According to PET-OMat-S (machine-learned potential), stannite Cu2HgSiTe4 (I-42m) (-0.8% uniaxial strain along [100]) (remark: without LO-TO splitting) has a highest zone-center phonon frequency of 335 cm-1.
At the DFT (PBEsol) level, tetragonal MoTiAl2 (P4/mmm) (remark: doubtful: differences from other cells or methods may come from unequal k-meshes, smearings or other settings; without LO-TO splitting) shows a highest zone-center phonon frequency of 360 cm-1.
At the r2SCAN meta-GGA level, trigonal SnGeSi4 (P3m1) (remark: without LO-TO splitting) shows a highest zone-center phonon frequency of 492 cm-1.
According to DFT (PBEsol), Pb3HgSnS5 (R3m) (remark: without LO-TO splitting) has a highest zone-center phonon frequency of 237 cm-1.
At the DFT (PBEsol) level, orthorhombic ScGa2N3 (Imm2) (remark: without LO-TO splitting) shows a highest zone-center phonon frequency of 635 cm-1.
According to DFT (PBEsol), Sc3Cu2Zn (P4/mmm) (+1% uniaxial strain along [110], other dimensions held) (remark: without LO-TO splitting) has a highest zone-center phonon frequency of 235 cm-1.
According to MACE-MPA-0 (machine-learned potential), tetragonal K2CdSiO4 (I-4) (remark: doubtful: it relaxed to a cell whose proportions differ from the given one's by over 8%; without LO-TO splitting) has a highest zone-center phonon frequency of 816 cm-1.
According to r2SCAN meta-GGA, hexagonal AlB2 (P6/mmm) (under uniaxial strain of +2.4% in the [11-20] direction) (remark: doubtful; without LO-TO splitting) has a highest zone-center phonon frequency of 989 cm-1. Experiment gives unstrained AlB2 (hexagonal AlB2-type, P6/mmm) a highest zone-centre phonon of 980 cm⁻¹ (Raman scattering).
At the r2SCAN meta-GGA level, tetragonal Sr4AsBiO (I4mm) (constrained to the Sr4PBiO lattice) (remark: without LO-TO splitting) shows a highest zone-center phonon frequency of 320 cm-1.
At the HSE06 hybrid DFT level, TiRhCuGa (F-43m) (remark: without LO-TO splitting) shows a highest zone-center phonon frequency of 246 cm-1.
According to MACE-MPA-0 (machine-learned potential), Cs4RbCuO2Se (P4/mmm) (remark: without LO-TO splitting) has a highest zone-center phonon frequency of 606 cm-1.
At the r2SCAN meta-GGA level, Pb2SeTe (R-3m) (-3% biaxial strain in the (0001) plane) (remark: without LO-TO splitting) shows a highest zone-center phonon frequency of 148 cm-1.